DFT results

KNdSe2 (#166) | DFT-PBEsol (remark: not the ground state) | mean atomic volume 29.8 Å³ per atom
TeSe2 (#4) | TASK | theoretical lowest direct band-gap energy E_dir 1.592 eV
IrSn2 (#225) | DFT-PBEsol | enthalpy of formation -0.31 eV/atom
HfZrCo2Ni2Zn2 (P-4m2) | SevenNet-l3i5 (machine-learned potential) | mean atomic volume 14.0 Å³ per atom
TiNi4Au (F-43m), at 10 GPa | DFT-r2SCAN | density of states within about 0.2 eV of the Fermi energy 0.584 states/eV per atom
AgAlGeS4 (#82), uniaxial strain ε = -2% along [001] | HSE06+BSE | ground-state direct-exciton binding energy 0.495 eV | reflectance at 589 nm 19.38 % | refractive index n (λ = 589 nm) 2.573
In4B2P3As3 (#156) | GAM | enthalpy of formation 0.31 eV/atom
Cu2ZnSiS2Se2 (#42) | DFT-HSE06 | mean atomic volume 19.8 Å³ per atom
MnAu3Cd (#11) | DFT-HSE06 | mean atomic volume 17.9 Å³ per atom
Ge2MgSSe2 (#164) | DFT-r2SCAN | θD^el 357.7 K
C7H6N4Se (P-1) | TASK (remark: doubtful) | effective mass of electrons 5.19 m₀
CsRbNiC2 (#187) | DFT-PBEsol | enthalpy of formation 0.16 eV/atom
ReWZr2S8 (#156) | r2SCAN+D3(BJ) | theoretical energy band gap 0.00 eV
strontium arsenide (#71) | optB86b-vdW (remark: doubtful: it includes the strain energy of another functional's geometry) | relative total energy (P-3m1 phase taken as zero) 115.9 meV per atom
LaYO3 (R-3), at 9 GPa | SCAN | mean atomic volume 14.9 Å³ per atom
KYS2 (#166) | r2SCAN+SOC | theoretical energy band gap 2.66 eV; vs experimental value: KYS2 (R-3m): band gap 4.01 eV (doped, band edge in photoluminescence excitation)
HgMg4Se2Te3 (R3m) | DFT-PBEsol | theoretical energy band gap 0.76 eV
ZrPt2In (#221) | DFT-PBEsol (remark: doubtful) | energy relative to the Fm-3m ordering 41.87 meV per atom
BiTe2 (#12) | DFT-r2SCAN | mean atomic volume 36.7 Å³ per atom
ScGe3O6H3 (R3m) | BLYP | effective mass of electrons 0.91 m₀
LaMnGe (P4/nmm), -1% uniaxial strain along [001] | BEEF-vdW | mean atomic volume 21.5 Å³ per atom
lanthanum zirconate (#227), (001) biaxial strain, ε∥ = +2%, ε⊥ = 0 | DFT-HSE06 | average nearest-neighbour interatomic distance 2.187 angstrom | shortest center-to-vertex distance in the O coordination polyhedron 2.117 angstrom | d_max from O to its first coordination shell 2.366 angstrom
Lu4CuIn3 (P4/mmm), +1.6% biaxial strain in the (001) plane | DFT-r2SCAN | mean atomic volume 23.6 Å³ per atom
ZrTaV2O6 (#146) | DFT-r2SCAN | enthalpy of formation -2.84 eV/atom